We ran PBEsol on RbMgAgTe2 (I-4m2, tetragonal) (+0.5% uniaxial strain along [001]) and found that its volume per atom is 30.9 Å3/atom.

When Cs2K3NaH4F2 (C2, monoclinic) is calculated with PBEsol, the volume per atom is 22.8 Å3/atom.

When Mg4TaNbN6 (C2, monoclinic) is calculated with PET-OMAD-S (machine-learned potential), the volume per atom is 10.3 Å3/atom.

We ran PBEsol on W4Mo (C2/m, monoclinic) and found that its volume per atom is 15.6 Å3/atom.

We ran BLYP on K2YO6Br (Fm-3m, cubic) and found that its volume per atom is 13.9 Å3/atom.

We ran LDA on Ta2VAlN2 (P4/nmm) and found that its volume per atom is 11.5 Å3/atom.

As measured, unstrained SrAl4O7 (C2/c) has a volume of 13.03 Å³/atom (diffraction). When SrAl4O7 (C2/c, monoclinic) (+1% uniaxial strain along [010]) is calculated with SevenNet-0 (machine-learned potential), the volume per atom is 13.6 Å3/atom.

We ran vdW-DF on TaGe (P-6m2) and found that its volume per atom is 17.8 Å3/atom.

When Ta2W2Mo (C2/m, monoclinic) is calculated with HSE03+SOC, the volume per atom is 16.5 Å3/atom.

When unstrained CuGaO2 (R-3m) is measured, the volume is 11.32 Å³/atom (diffraction). When delafossite CuGaO2 (R-3m, rhombohedral) (-0.5% biaxial strain in the (10-10) plane) is calculated with PBEsol, the volume per atom is 10.8 Å3/atom.

We ran r2SCAN on CSi7 (Pmm2, orthorhombic) and found that its volume per atom is 17.3 Å3/atom.

We ran LDA on Ni2AgAl (Fmmm, orthorhombic) and found that its volume per atom is 12.3 Å3/atom.

We ran r2SCAN on Mg3CdSe4 (P-43m) and found that its volume per atom is 26.8 Å3/atom.

In the lab, In2O3 (R-3c) shows a volume of 12.61 Å³/atom (diffraction). We ran PBEsol on In2O3 (P-421c, tetragonal) and found that its volume per atom is 15.3 Å3/atom.

When Ti2Ni (Fd-3m) is measured, the volume is 15.11 Å³/atom (diffraction). We ran HISS on Ti2Ni (I4/mmm, tetragonal) and found that its volume per atom is 14.3 Å3/atom.

When Ba2Ag3P (Pmm2, orthorhombic) is calculated with PBEsol, the volume per atom is 26.9 Å3/atom.

When Ge3N4 (P31c, trigonal) (+3.6% biaxial strain in the (11-20) plane) is calculated with r2SCAN, the volume per atom is 13.0 Å3/atom.

When Cs3Au2Br (Immm, orthorhombic) (at 4 GPa) is calculated with PET-OMat-S (machine-learned potential) (remark: doubtful: it relaxed to a cell whose proportions differ from the given one's by over 8%), the volume per atom is 38.6 Å3/atom.

We ran BEEF-vdW on Cu2In2TeS3 (C2, monoclinic) and found that its volume per atom is 24.5 Å3/atom.

When KZrSbO5 (C2/c, monoclinic) is calculated with SevenNet-l3i5 (machine-learned potential), the volume per atom is 16.5 Å3/atom.

We ran PBEsol on SrBe2P2 (I4/mmm) and found that its volume per atom is 16.4 Å3/atom.

We ran LDA on LuTiSi (P4/nmm, tetragonal) and found that its volume per atom is 18.3 Å3/atom.

We ran r2SCAN+SOC on HfGe3Zr4N2 (Fmmm, orthorhombic) and found that its volume per atom is 17.6 Å3/atom.

We ran BEEF-vdW on Zn4InGaO7 (P63/mmc, hexagonal) (-1.2% biaxial strain in the (0001) plane) and found that its volume per atom is 12.3 Å3/atom.

Measurements on Sn6SiO8 (P63mc) find a volume of 18.77 Å³/atom (diffraction). When Sn6SiO8 (F-43m) is calculated with r2SCAN, the volume per atom is 18.5 Å3/atom.

When SrZrSO6 (P312, trigonal) is calculated with MACE-MPA-0 (machine-learned potential), the volume per atom is 13.5 Å3/atom.

When Nb2AlC (R3m, rhombohedral) is calculated with PET-OMat-S (machine-learned potential), the volume per atom is 14.8 Å3/atom.

We ran vdW-DF3-opt2 on BaO3 (Aea2, orthorhombic) and found that its volume per atom is 16.8 Å3/atom.

When ZrNi2In (P63/mmc, hexagonal) is calculated with MACE-MPA-0 (machine-learned potential), the volume per atom is 16.3 Å3/atom.

When Be2PN3 (Cmc21, orthorhombic) (at 10 GPa) is calculated with HSE06, the volume per atom is 7.4 Å3/atom.

We ran HSE06 on InB5P6 (R3) and found that its volume per atom is 13.5 Å3/atom.

When Nb2SeS3 (Cm) is calculated with HSE06+D3(BJ), the volume per atom is 18.8 Å3/atom.